First-principles data

DFT (PBEsol) predicts that Al₂GaP₂As (space group P3m1) (biaxially strained by +2.25% in the (0001) plane) has a volume of 22 Å³ per atom.
PET-MAD-S 1.6+D3(BJ) (machine-learned potential) predicts that Zn2SiO4 (space group Pbam) has a lowest optical phonon at the zone centre (negative if imaginary) of 80.26 cm⁻¹, a mean lattice thermal conductivity at 300 K of 7.304 W/(m K) and a mean lattice thermal conductivity at 300 K with a single isotope of each element of 7.409 W/(m K).
DFT (r2SCAN) gives YIn₂Si₂ (space group I4/mmm) a volume of 23 Å³ per atom.
HSE12s+SOC predicts that Sb2AsS2 (space group C2/m) (at 3 GPa) has a calculated band gap of 0.3 eV.
DFT (PBEsol) predicts that Mn₃Ge (space group I4/mmm) (biaxially strained by -0.5% in the (100) plane) (remark: not the ground state) has a density of states within about 0.2 eV of the Fermi level of 0.748 states/eV per atom, a mean Fermi velocity of 2.646 10⁵ m/s, a spin polarisation near the Fermi level of -9.55 %, a largest spin moment on one atom of 1.750 μB, an energy relative to the unstrained cell of 0.455 meV/atom and a mean in-plane stress, positive in tension of -1.359 GPa. In experiments on unstrained Mn3Ge (D0_22, I4/mmm), the ordered moment is 1.7 μB (for Mn, 298 K, composition Mn3.4Ge, site II, alternative solution).
hybrid DFT (HSE06) predicts that gamma''-NbNi3 (space group I4/mmm) (+1% uniaxial strain along [001]) has a volume of 12 Å³ per atom. In experiments on unstrained NbNi3 (I4/mmm), the volume is 12.14 Å³/atom (diffraction).
MACE-MPA-0 (machine-learned potential) gives TaAlPbSrO₆ (space group F-43m) a bulk modulus of 163 GPa.
DFT (r2SCAN) gives CoW (space group Pmma) (biaxially strained by +0.75% in the (001) plane) a density of states within about 0.2 eV of the Fermi level of 0.818 states/eV per atom, a mean Fermi velocity of 3.944 10⁵ m/s, an energy relative to the unstrained cell of 2.556 meV/atom and a mean in-plane stress, positive in tension of 4.209 GPa.
DFT (PBEsol) predicts that ZrAg2In (space group P2/m) has a lattice constant a of 2.917 Å, a lattice constant b of 4.722 Å, a lattice constant c of 5.679 Å, a density of 8.954 g/cm³, a mean distance to the nearest neighbour of 2.780 Å and a β of the conventional cell of 91.08 °.
PET-OMat-S (machine-learned potential) gives Ta2Pt (space group I4/mmm) a volume of 17 Å³ per atom.
HSE06+BSE gives calcium chloride (space group Fm-3m) a binding energy of the lowest direct exciton of 0.739 eV and a refractive index at 589 nm with excitons of 1.942. When CaCl2 (hydrophilite, Pnnm) is measured, the refractive index is 1.605 (at 589 nm).
hybrid DFT (HSE06) gives Heusler SnPd₂Hf a formation energy of -0.9 eV per atom.